Simulation summary

| formula | space group | system | expt. | theory | remark | result |
|---|---|---|---|---|---|---|
| tetragonal Mg2SnSiN4 | I-4 | (001)-plane biaxial strain: -3%, cell clamped out of plane | - | DFT (PBEsol) | - | calculated Eg^dir 2.712 eV |
| CrTaTe4 | P2/m | spins alternating (001) planes | - | rev-vdW-DF2 | - | cell volume per atom 26.6 A^3/atom |
| orthorhombic TiW | Cmmm | biaxial ε∥ = -2%, (001) plane | - | revPBE | without LO-TO splitting | highest Γ-point phonon frequency 238 1/cm |
| rhombohedral Cr3FeO6 | R3 | - | - | rigid-ion Morse (force field) | - | cell volume per atom 9.7 A^3/atom |
| epsilon-Cu3Sn | Pmmn | - | bulk modulus = 113.8 GPa (ultrasonic pulse-echo) | r2SCAN+D3(BJ) | - | K0 135 GPa |
| rhombohedral ZnSiS3 | R3c | uniaxially strained by -1% along [0001] | - | HSE06@PBE | - | calculated Eg^dir 1.354 eV |
| TaWC2 | R-3m | +0.8% uniaxial strain along [1-100] | - | DFT (PBEsol) | - | mean ε_trans -0.223 % |
| rhombohedral AlV3O6 | R3 | - | - | SevenNet-0 (machine-learned potential) | - | frequency of the lowest Γ-point optical mode (negative values denote imaginary frequencies) 146.5 1/cm |
| LaPdGa2 | Cmmm | at 9 GPa | - | rev-vdW-DF2 | - | calculated band gap 0.00 eV |
| hexagonal FeB3N4 | P-6m2 | 0.5 GPa | - | PBE+D3(BJ) | - | relative volume change -1.580 % |
| cubic tin(IV) sulfide | Fd-3m | biaxial ε∥ = +1%, (001) plane | unstrained SnS2 (α): density = 4.5 g/cm³ | DFT (PBE) | - | density ρ 4.091 g/cm^3; mean nearest-neighbour distance 2.595 Å; shortest S–X distance (X in the first shell) 2.595 Å; first-shell S bond distance (max.) 2.614 Å; lattice strain perpendicular to the (001) planes -0.898 % |
| tetragonal HfSnS4 | P-4m2 | - | - | DFT (PBEsol) | - | ΔEf -0.81 eV per atom |